First-principles data

compound; symmetry; system; functional; result; measured
betaII-lithium orthovanadate; -; -; r2SCAN; atomic volume 10.5 Å³ per atom; volume 10.65 Å³/atom (diffraction)
Mn3Pd; P63/mmc; -; r2SCAN; K_0 103 GPa; -
Ti2FeRh2Sn2; R3m; -; r2SCAN; formation energy from the elements -0.59 eV atom⁻¹; -
BaCa2(AsO4)2; No. 148; (01-18) surface plane; r2SCAN; surface formation energy 0.72 J/m²; -
ZrNbMoS5; No. 1; -; r2SCAN+rVV10; formation energy from the elements -1.39 eV atom⁻¹; -
VSbF8; No. 1; -; r2SCAN+rVV10; total magnetic moment per atom 0.00 Bohr magnetons per atom; -
YMoAlC; No. 2; -; r2SCAN; atomic volume 16.3 Å³ per atom; -
CoGaNbS4; No. 10; -; r2SCAN+rVV10; formation energy from the elements -0.90 eV atom⁻¹; -
Ag4CdFe2SnO8; No. 12; -; r2SCAN; "D_calc 6.88 g/cc; energy relative to the most stable decomposition products 32 meV atom⁻¹; E_coh per atom 4.06 eV atom⁻¹"; -
BeInAl2SiN5; No. 4; -; HSE06; "calculated E_g^dir 4.46 eV; D_calc 4.43 g/cc; energy relative to the most stable decomposition products 83 meV atom⁻¹"; -
Mn2GaGe; No. 139; -; r2SCAN; "D_calc 7.37 g/cc; energy relative to the most stable decomposition products 68 meV atom⁻¹; E_coh per atom 3.42 eV atom⁻¹; density of states at the Fermi level 0.40 per eV per atom"; -
barium hexafluorozirconate; No. 225; -; HSE06; calculated E_g 9.16 eV; -
BaSrCrRuO6; P63mc; -; r2SCAN; E(lowest non-FM order) − E(FM) -374 meV per magnetic atom; -
AgRuO(PO4); No. 62; -; r2SCAN+rVV10; formation energy from the elements -1.46 eV atom⁻¹; -
KSrAs; No. 129; -; r2SCAN; "D_calc 2.93 g/cc; energy relative to the most stable decomposition products 49 meV atom⁻¹; E_coh per atom 2.80 eV atom⁻¹"; -
Mn2CoGa; No. 63; -; r2SCAN; "D_calc 7.58 g/cc; energy relative to the most stable decomposition products -37 meV atom⁻¹; E_coh per atom 3.78 eV atom⁻¹; density of states at the Fermi level 0.40 per eV per atom"; -
Pt4Si; No. 123; -; r2SCAN; total magnetic moment per atom 0.00 Bohr magnetons per atom; -
ZnGaSnSb3; C222; -; r2SCAN+rVV10; atomic volume 30.2 Å³ per atom; -
Hf3TaFe8; No. 156; -; r2SCAN; "site magnetic moment (max.) 2.57 μ_B; magnetization 1.04 T; absolute spin polarisation at the Fermi level 16 %; E(lowest non-FM order) − E(FM) 46 meV per magnetic atom"; Hf3TaFe8 (P63/mmc): ordered moment 1.02 μB (for Fe, 2 K, neutron powder diffraction)
IrV2O6; No. 136; -; r2SCAN; K_0 257 GPa; -
TiV2O4; No. 164; -; r2SCAN+U; "site magnetic moment (max.) 2.21 μ_B; magnetization 0.00 T; E(lowest non-FM order) − E(FM) -204 meV per magnetic atom"; -
Zr8CoPd6Au2Pb8; No. 111; double counting: fixed, bands: r2scan, kelvin: 600; r2SCAN+DMFT at 600 K with a fixed double counting, paramagnetic; "charge gap of the paramagnetic DMFT solution 0.0 eV; effective mass enhancement from dynamical mean-field theory 1.48; electronic specific heat coefficient γ per formula unit from dynamical mean-field theory 27.6 mJ/(mol K²); DMFT long-time local moment along one axis in the paramagnetic state, maximum over sites 0.73 μ_B; highest DMFT-calculated instantaneous local moment along the quantization axis 1.44 μ_B"; -
Mg2NbN3; No. 15; -; HSE06; calculated E_g^dir 1.72 eV; -
Ni2HfO4; No. 141; -; r2SCAN+U; total magnetic moment per atom 0.57 Bohr magnetons per atom; -
HfTiSiO6; No. 18; -; HSE06; calculated E_g 3.93 eV; -
Sr2SnWO6; No. 4; -; r2SCAN+rVV10; formation energy from the elements -2.65 eV atom⁻¹; -
CrTeAt; No. 109; -; r2SCAN+rVV10; "D_calc 7.03 g/cc; energy relative to the most stable decomposition products 17 meV atom⁻¹"; -
Ni2Pd3; No. 139; (5 1 0) surface plane; r2SCAN; E_vac − E_F 4.77 eV; -
Nb3CrSb8; No. 6; -; r2SCAN; "D_calc 7.93 g/cc; energy relative to the most stable decomposition products 64 meV atom⁻¹; E_coh per atom 3.80 eV atom⁻¹; density of states at the Fermi level 0.18 per eV per atom"; -
V2WO7; No. 8; -; r2SCAN+U+rVV10; atomic volume 12.3 Å³ per atom; -
Ag3InHfO5; P31m; -; r2SCAN; "D_calc 7.73 g/cc; energy relative to the most stable decomposition products 19 meV atom⁻¹; E_coh per atom 4.82 eV atom⁻¹"; -
Fe2Be15B2; No. 166; -; r2SCAN; total magnetic moment per atom 0.00 Bohr magnetons per atom; -